DFT results

Calculations on orthorhombic AuH₃Mg₃Pt₂ [#47] with r2SCAN yield a ΔEf of -0.47 eV atom⁻¹.
With r2SCAN+rVV10, we obtain for cubic ordered LiHg₀.₅Zn₀.₅ [#216] a theoretical density of 7.39 g/cm3, a ΔE vs. competing phases of -3 meV atom⁻¹, an E_coh of 1.71 eV atom⁻¹ and a density of states at the Fermi level of 0.28 per eV per atom.
With a calculation of effective masses (r2SCAN on HSE06's structure, without spin-orbit coupling), we obtain for trigonal NaO₅ScZn₃ [#156] a hole effective mass in the lightest direction of 1.39 m₀, a VB1–VB2 splitting at the VBM of 0.00 eV, a minimum CB to CB+1 separation ΔE_min around the CBM of 1.19 eV and a minimum VB1–VB2 splitting over states near the VBM of 0.00 eV.
With r2SCAN+rVV10, we obtain for trigonal Ba₂GeI₆ [#147] a ΔEf of -1.46 eV atom⁻¹.
With r2SCAN, we obtain for rhombohedral F₆SbTl [#148] a mean atomic volume of 16.1 A^3/atom.
Calculations on orthorhombic H₃RhSc [#63] with r2SCAN yield a ΔEf of -0.63 eV atom⁻¹.
As measured, TiSb (P63/mmc) has a volume of 22.91 Å³/atom (diffraction). Calculations on NiAs-type TiSb [P63/mmc] (no spin) with r2SCAN yield a mean atomic volume of 22.0 A^3/atom.
Experiment gives HBO2 (phase not stated) a formation enthalpy of -804.6 kJ/mol (298 K). Calculations on HBO2 [P212121] with r2SCAN+rVV10 yield a ΔEf of -2.02 eV atom⁻¹.